First-principles data

Formula & Space group & System & measured & Functional & Remark & V/N [Å³/atom] \\
\hline
Ga$_2$InS$_3$ & C2/m, no. 12 & - & - & rev-vdW-DF2 & - & 23.4 \\
PtNiMo$_2$ & Pmm2, no. 25 & at 2 GPa & - & hybrid DFT (HSE06) & - & 13.8 \\
VNbB$_2$ & P$\bar{1}$, no. 2 & - & - & DFT (PBEsol) & - & 10.1 \\
Zn$_4$FeSc$_2$Ge$_2$ & I4/mmm, no. 139 & - & - & DFT (PBEsol) & - & 16.4 \\
Co2Ni3Pd3 & P2/m & -1% uniaxial strain along [010] & - & EAM (force field) & - & 12.6 \\
anti-K2NiF4-type K$_4$OBr$_2$ & - & +1% uniaxial strain along [110] & unstrained K4OBr2 (I4/mmm): volume = 31.25 Å³/atom (diffraction) & DFT (PBEsol) & - & 30.9 \\
Cu$_4$Si & I4/m, no. 87 & - & - & HSE12 & - & 12.0 \\
CuCo2Sn2 & Pmma & +1.6% biaxial strain in the (100) plane & - & PET-OMat-S (machine-learned potential) & - & 15.9 \\
PbSnGe$_4$Si$_{10}$ & Amm2, no. 38 & +1.5% biaxial strain in the (010) plane & - & DFT (PBEsol) & - & 22.9 \\
WZr$_8$ & I4/mmm, no. 139 & +0.5% biaxial strain in the (001) plane & - & DFT (r2SCAN) & - & 22.3 \\
LiCoN & Pmn21 & +3% biaxial strain in the (010) plane & - & DFT (PBEsol) & - & 9.6 \\
TiGeSeTe$_3$ & Cmc2$_1$, no. 36 & - & - & r²SCAN+D3(BJ) & - & 27.3 \\
LiGaS$_2$ (lithium thiogallate) & I$\bar{4}$2d, no. 122 & - & LiGaS2 (Pna21): volume = 19.90 Å³/atom (diffraction) & DFT (PBEsol) & - & 20.1 \\
AlIrNbLi & P$\bar{4}$2m, no. 111 & +1.6% biaxial strain in the (100) plane & - & hybrid DFT (HSE06) & - & 14.8 \\
pyrite-type zinc peroxide & - & -1.5% uniaxial strain along [111] & - & hybrid DFT (HSE06) & - & 9.7 \\
Ti3WC2N2 & R-3m & - & - & N12 & - & 9.5 \\
ordered PbS$_{0.5}$Te$_{0.5}$ & Fddd, no. 70 & I41/amd order & - & DFT (PBEsol) & doubtful: it relaxed to a cell whose proportions differ from the given one's by over 8% & 29.8 \\
Ti$_2$W$_3$Si$_2$C$_7$ & R3m, no. 160 & - & - & DFT (PBEsol) & - & 12.1 \\
Mo$_2$ZrSe$_8$ & C2/m, no. 12 & - & - & rev-vdW-DF2 & - & 25.5 \\
ordered Zr$_{0.5}$Ti$_{0.5}$Ir$_3$ & Fm$\bar{3}$m, no. 225 & - & - & DFT (r2SCAN) & - & 14.9 \\
Bi$_2$NiO$_6$ & P4$_2$/mnm, no. 136 & no spin & - & DFT (PBEsol) & - & 12.7 \\
CO$_2$ (carbon dioxide) & P4$_2$/mnm, no. 136 & - & CO2 (Pa-3): volume = 14.82 Å³/atom (150 K, diffraction) & r²SCAN+D3(BJ) & - & 13.5 \\
V$_6$ZrHfGe$_4$ & Amm2, no. 38 & - & - & DFT (r2SCAN) & - & 15.4 \\
NiFe$_3$ & Cmmm, no. 65 & - & - & DFT (r2SCAN) & - & 11.5 \\